Simulation summary

Na₂MnTlF₇ in Ima2; PBE+U; net magnetization: 0.00 μB/atom
IrNi3Si4 in Cc, +1.6% uniaxial strain along [001]; PBEsol; density of states within about 0.4 eV of the Fermi energy: 0.257 states/eV per atom; E(ε) − E(0): 2.136 meV atom⁻¹; axial stress under uniaxial loading (tensile positive): 3.724 GPa
CaCdSb in P-62m; PET-OMat-S (machine-learned potential); enthalpy of formation: -0.55 eV per atom
TaMoSe₂Te₂ in P-6m2, -1.2% axial strain in the [1-100] direction; optB88-vdW; average volume per atom: 24.8 Å³/atom
SrPbO2 in Pma2; PBEsol; average volume per atom: 17.4 Å³/atom
ZrTiN₂O in Cm, +0.8% axial strain in the [100] direction; PBEsol; average volume per atom: 10.9 Å³/atom
ScSbSeTe₂, sheet, in-plane strain: +4%, biaxial; r2SCAN; calculated E_gap: 1.23 eV
Sc2AlGaN4 in P3m1, -1.2% uniaxial strain along [1-100]; PET-OMat-S (machine-learned potential); average volume per atom: 12.9 Å³/atom
Na3Pb2 in C2/m, +4.5% shear strain between [001] and [010]; LDA (remark: doubtful); density of states within about 0.2 eV of the Fermi energy: 0.303 states/eV per atom
silica (SiO₂) in P6₃22, at a pressure of 2 GPa; BLYP; average volume per atom: 15.8 Å³/atom [expt.: SiO2 (P3221) at ambient pressure: volume = 13.03 Å³/atom (diffraction)]
SnPtSe₄, sheet; LDA; EA: 4.82 eV
Tl₂BiSbTe₄ in C2/m; PBE0; calculated E_gap: 0.87 eV
AlB6N7 in Fmm2; PET-MAD-S 1.6+D3(BJ) (machine-learned potential); average volume per atom: 9.4 Å³/atom
PdAuAl₄ in R-3m; PBE; density of states within about 0.2 eV of the Fermi energy: 0.345 states/eV per atom
FeCoPt in P3m1; PBEsol; mean Fermi speed: 2.710 10⁵ m/s
HgCuAs in P4/nmm, at a pressure of 3 GPa; PBE; density of states within about 0.2 eV of the Fermi energy: 0.333 states/eV per atom
LiBiHf₂O₆ in P4/mmm; PBE; calculated lowest direct bandgap: 2.541 eV
ordered AlSb₀.₂₅As₀.₇₅ in P-43m; PBEsol (remark: doubtful); static k value: 12.6
PtAgCuAl in Pmmm, ε_biax = +2% in the (001) plane; PBEsol; average volume per atom: 14.4 Å³/atom
Mn2OS in P21/m, -0.8% biaxial strain in the (100) plane; PBEsol; a-axis length: 5.689 angstrom; unit-cell parameter b: 3.233 angstrom; unit-cell edge length c: 6.248 angstrom; ρ_calc: 5.022 g/cc; average nearest-neighbor distance: 2.160 angstrom; shortest O nearest-neighbour distance: 2.049 angstrom
MgZnO2 in R3m, -2.4% biaxial strain in the (0001) plane; PET-OMAD-S (machine-learned potential); average volume per atom: 11.5 Å³/atom
Zn₂PCl in P3m1; PET-OMat-S (machine-learned potential); enthalpy of formation: -0.54 eV per atom
GdMn₄Fe₂Sn₆ in Cmm2; PBE+U; net magnetization: 0.51 μB/atom
PbGe₂C in P3m1; r2SCAN+rVV10; enthalpy of formation: 0.55 eV per atom
Al₄Te₂SeS in P3m1, in the Ga₄Te₂SeS lattice; HSE06@PBE; calculated E_gap: 1.34 eV
tin monoxide (SnO) in Pmn2₁, +5.4% [001]/[100] shear strain; r2SCAN+D3(BJ); calculated E_gap: 1.57 eV [expt.: unstrained SnO (P4/nmm): band gap = 0.7 eV (indirect, optical absorption)]
IrAsI, sheet, in-plane strain: +1.5%, biaxial; PBEsol; density of states within about 0.2 eV of the Fermi energy: 0.846 states/eV per atom
K2CuClBr2 in P3m1; PBE; ρ_calc: 3.224 g/cc; average nearest-neighbor distance: 2.962 angstrom; a-axis length: 4.303 angstrom; unit-cell edge length c: 10.82 angstrom; average K-site bond length (6 nearest neighbors): 3.232 angstrom
Pb₅C₄Ge in R3m, at a pressure of 3 GPa; PBE+D3(BJ); calculated E_gap: 0.00 eV
sodium cobalt oxide (NaCoO₂) in Pmmn; PBE (remark: doubtful); net magnetization: 0.18 μB/atom
Sn2WSiO8 in R3m; r2SCAN; calculated lowest direct bandgap: 2.619 eV
SnCdZn2O4 in Pm; MACE-MPA-0 (machine-learned potential); minimum optical phonon frequency ω_min at the Γ point (imaginary modes negative): 36.74 1/cm